- Ga1 Ta2 [No. 139]: PET-OMat-S (machine-learned potential) cell volume per atom 17.3 Å³/atom
- Bi3 Se4 [No. 166], at 1 GPa: r2SCAN+D3(BJ) cell volume per atom 28.3 Å³/atom [expt.: Bi3 Se4 (R-3m) at ambient pressure: volume = 29.67 Å³/atom (diffraction)]
- B8 Cr1 Mn1 [No. 10]: SCAN+rVV10 cell volume per atom 7.2 Å³/atom
- Sr3Sb2O8 [R-3m], +2% biaxial strain in the (0001) plane: DFT (r2SCAN) cell volume per atom 16.3 Å³/atom